DFT results

When Rb2AsOF5 in No. 107 (+1% biaxial strain in the (110) plane, other dimensions held) is calculated with r2SCAN meta-GGA (remark: without LO-TO splitting), the top zone-centre optical mode is 872 cm⁻¹. When YTiN in P4/nmm is calculated with r2SCAN meta-GGA, the formation energy from the elements is -1.28 eV per atom. We ran HSE06 hybrid DFT on Cu4Si in No. 87 and found that its density of states within about 0.4 eV of the Fermi energy is 0.190 states/eV per atom. We ran r2SCAN meta-GGA on Na2AgAuSe2 in No. 187 and found that its calculated energy band gap is 0.00 eV. When SnO2 in No. 9 is calculated with MS-PBEl, the average volume per atom is 23.1 Å3/atom. Measurements on SnO2 (P42/mnm) find a volume of 11.91 Å³/atom (diffraction). When CaRuPb2O6 in No. 148 is calculated with HSE06 hybrid DFT, the formation energy from the elements is -1.34 eV per atom. When ScSeO3Cl in No. 11 is calculated with DFT (PBEsol), the incompressibility is 59 GPa. When MgSiO3 ilmenite (+1.5% uniaxial strain along [1-100], other dimensions held) is calculated with HSE06 hybrid DFT, the calculated energy band gap is 7.89 eV. When unstrained MgSiO3 (enstatite, Pbca) is measured, the band gap is 8.8 eV (300 K, normal-incidence specular reflectance). We ran DFT (PBEsol) on BaCu2As2 in No. 129 and found that its minimum optical phonon frequency ω_min at the Γ point (imaginary modes negative) is 52.47 cm⁻¹. When NaZn2AlS4 in No. 121 is calculated with HSE06 hybrid DFT, the formation energy from the elements is -1.12 eV per atom. When Ga2AlSbAs2 in C222 is calculated with AM05, the density of states within about 0.4 eV of the Fermi energy is 0.350 states/eV per atom. We ran vdW-DF2 on Zn2Cd3SSe4 in Imm2 (remark: doubtful: the gap is so narrow that the bands may be inverted) and found that its effective mass of electrons is 0.04 m_e. When Mg3Ni2Cu in No. 65 is calculated with v2-sregTM, the calculated energy band gap is 0.00 eV. We ran SCAN on RuCoNiAl3 in No. 156 and found that its density of states within about 0.2 eV of the Fermi energy is 0.426 states/eV per atom. When RhZnCu4 in No. 216 is calculated with DFT (PBEsol) (remark: without LO-TO splitting), the top zone-centre optical mode is 404 cm⁻¹. We ran mBJ on In4AlP5 in Imm2 and found that its orientationally averaged effective hole mass (harmonic average) is 0.312 m_e. When Sn2Bi2TeS4 in No. 8 is calculated with r2SCAN meta-GGA, the density ρ is 5.724 g/cm^3, the mean nearest-neighbor separation is 2.701 Å, the lattice parameter a is 13.63 Å, the unit cell dimension b is 5.683 Å, the c-axis length is 9.612 Å and the lattice angle β of the conventional cell is 134.7 degrees. We ran BEEF-vdW on TaGa in No. 63 and found that its density of states within about 0.2 eV of the Fermi energy is 0.234 states/eV per atom and its avg. Fermi velocity vF is 5.033 10⁵ m/s. When WPdNi2Ge2 in P4mm is calculated with DFT (PBEsol), the incompressibility is 209 GPa. We ran r2SCAN meta-GGA on TaW in No. 67 and found that its lattice parameter a is 3.226 Å, its unit cell dimension b is 4.620 Å, its c-axis length is 9.071 Å, its density ρ is 17.92 g/cm^3 and its mean nearest-neighbor separation is 2.740 Å. When ZrAuIn in F-43m is calculated with PET-OMAD-S (machine-learned potential), the lattice thermal conductivity at 300 K, averaged over x, y and z is 10.87 W/m-K and the average κL at 300 K (isotopically pure) is 11.00 W/m-K. We ran MS1 on Hf2Ta3NbC6 in P-3m1 and found that its density of states within about 0.4 eV of the Fermi energy is 0.277 states/eV per atom. We ran r²SCAN+rVV10 on Cr4In in No. 87 and found that its calculated energy band gap is 0.00 eV. When Ba6HfO8 in No. 225 is calculated with SevenNet-0 (machine-learned potential), the average volume per atom is 21.3 Å3/atom. We ran HSE06 hybrid DFT on Al7Sb in No. 187 and found that its calculated energy band gap is 0.00 eV. When LaCaPtAl in R3m is calculated with DFT (PBEsol) (remark: without LO-TO splitting), the top zone-centre optical mode is 317 cm⁻¹. We ran SG4 on Zn2GeSiN4 in No. 6 (on the lattice of Zn2SnSiN4) and found that its calculated energy band gap is 0.19 eV. When Ca3Ta2O8 in R-3m is calculated with DFT-LDA, the average volume per atom is 13.6 Å3/atom. We ran HSE06+D3(BJ) on NSe2O in P-1 (at 2 GPa) and found that its minimum optical phonon frequency ω_min at the Γ point (imaginary modes negative) is 44.14 cm⁻¹. We ran DFT-LDA on CaPtIn5 in P4/mmm and found that its density of states within about 0.2 eV of the Fermi energy is 0.334 states/eV per atom. When CdHgSn2Se2 in No. 6 is calculated with HSE06 hybrid DFT, the calculated energy band gap is 0.00 eV. We ran MACE-MPA-0 (machine-learned potential) on ordered Sn0.1Ge0.3Si0.6 in No. 119 and found that its formation energy from the elements is 0.07 eV per atom.